[AM05] La2FeZnO6 (lanthanum iron zinc oxide) in R-3, at 15 GPa: calculated band gap = 0.0 eV
[r²SCANh] LiVO3 (lithium vanadium oxide) in Cm: calculated band gap = 3.9 eV [measured: LiVO3 (C2/c): band gap 3.1 eV (powder, 295 K, diffuse reflectance)]
[LAK] Ni5SiAs in P4/mmm: calculated band gap = 0.0 eV
[PBEsol+SOC] Co3V2O8 (cobalt vanadium oxide) in P-1: largest spin moment on one atom = 2.566 μB, largest orbital moment on one atom, in size = 0.197 μB
[DFT-HSE06] Na2CsNbO4 (sodium cesium niobium oxide) in I-42m, -3% biaxial strain in the (001) plane: calculated smallest direct gap = 5.414 eV, energy relative to the unstrained cell = 8.644 meV/atom, mean in-plane stress, positive in tension = -2.533 GPa
[SevenNet-0 (machine-learned potential)] Ru2NiAl3 intermetallic in P-3m1, +4.5% biaxial strain in the (0001) plane, other dimensions held: lowest optical phonon at the zone centre (negative if imaginary) = 14.77 cm⁻¹
[HSE06+D3(BJ)] GdFClI in R3m: formation energy = -2.9 eV/atom
[DFT-r2SCAN] SrIn2O4 in Pnma, +1.6% biaxial strain in the (001) plane: energy relative to the unstrained cell = 5.237 meV/atom, mean in-plane stress, positive in tension = 3.850 GPa
[GW (G₀W₀@r²SCAN)] RbPbTlBr6 in P312, +1.5% biaxial strain in the (11-20) plane: calculated smallest direct gap = 3.633 eV
[DFT-HSE06] Zr2ZnN (zirconium zinc nitride) in R-3m (remark: doubtful: it includes the strain energy of another functional's geometry): formation energy = -1.1 eV/atom
[DFT-PBEsol] V6WPt intermetallic in I4/mmm: elastic constant C33 = 386.5 GPa, elastic constant C44 = 87.42 GPa, Poisson's ratio (Hill average) = 0.318, longitudinal speed of sound in a polycrystal = 5.870 km/s, transverse speed of sound in a polycrystal = 3.031 km/s, elastic Debye temperature = 425.5 K
[DFT-PBEsol] LaGaSeS in Pm: volume = 23 Å³/atom
[HISS] VWGe4 (vanadium tungsten germanide) in C2/m: density of states within about 0.2 eV of the Fermi level = 0.272 states/eV per atom
[MS2] WRuIr2 in P4/mmm: density of states within about 0.2 eV of the Fermi level = 0.457 states/eV per atom, mean Fermi velocity = 5.540 10⁵ m/s
[MACE-MPA-0 (machine-learned potential)] TaMo3N4 (tantalum molybdenum nitride) in P-3m1: elastic constant C44 = 167.6 GPa, Poisson's ratio (Hill average) = 0.305, longitudinal speed of sound in a polycrystal = 7.929 km/s, transverse speed of sound in a polycrystal = 4.197 km/s, elastic Debye temperature = 643.9 K
[optPBE-vdW] AgHg2BSe4 in I-4, +0.8% biaxial strain in the (001) plane (remark: without LO-TO splitting): highest zone-center phonon = 496 cm-1
[DFT-PBEsol] Ca2Ga4Se3S5 in Pm: mean electronic relative permittivity = 6.544, long-wavelength refractive index (mean over directions) = 2.558
[rVV10] ordered Hf0.5Ti0.5Se1.25S0.75 in P1: bulk modulus = 37 GPa
[DFT-HSE06] ordered Sn0.25Ge0.5Si0.25Te2 in P-4: calculated band gap = 0.7 eV
[PET-OMat-S (machine-learned potential)] ordered In0.5Al0.5P0.5Sb0.5 in R3m: volume = 28 Å³/atom
[MACE-MPA-0+D3(BJ) (machine-learned potential)] Sc3AlGeO8 in Cm (remark: doubtful: the cell and its end members may not have kept one structure): energy of mixing from Al4GeO8 and Sc4GeO8 in the C2/m structure = 48.31 meV/atom
[DFT-r2SCAN] BaCa2Bi2 intermetallic in P-3m1: bulk modulus = 29 GPa
[SevenNet-l3i5 (machine-learned potential)] Ba2As2O7 in Imma: elastic Debye temperature = 471.2 K
[DFT-r2SCAN] Ag2CuIn intermetallic in P4/mmm: resistivity times mean free path, ρλ (along c) = 9.704 10⁻¹⁶ Ω m²
[B3LYP] CsBaBr3 in R-3c: calculated band gap = 5.7 eV
[DFT-PBEsol] NbMoSiGe in Pmm2: bulk modulus = 182 GPa
[DFT-PBEsol] Au2MgSiSe2Te2 in C2: hole mass (harmonic mean over directions) = 0.596 m_e, shear modulus (Hill average) = 11.10 GPa, Young's modulus (Hill average) = 29.17 GPa, Poisson's ratio (Hill average) = 0.314, longitudinal speed of sound in a polycrystal = 2.450 km/s
[MACE-MPA-0 (machine-learned potential)] FeB (iron boride) in Cmcm (remark: without LO-TO splitting): highest zone-center phonon = 717 cm-1
[r²SCAN+D3(BJ)-ATM] LuHfSbO6 in P312: electron effective mass = 0.44 m_e
[PET-MAD-S 1.6 (machine-learned potential)] HfNbCS in P-6m2: formation energy = -1.3 eV/atom
[DFT-PBEsol] LaSnSbO6 in P312: lowest optical phonon at the zone centre (negative if imaginary) = 123.7 cm⁻¹, mean electronic relative permittivity = 4.049, mean lattice thermal conductivity at 300 K = 7.594 W/(m K), lattice thermal conductivity across the c axis at 300 K = 8.451 W/(m K), lattice thermal conductivity along the c axis at 300 K = 5.881 W/(m K), mean lattice thermal conductivity at 300 K with a single isotope of each element = 7.638 W/(m K)
[DFT-PBEsol] TaWMoP3 (tantalum tungsten molybdenum phosphide) in R3: volume = 15 Å³/atom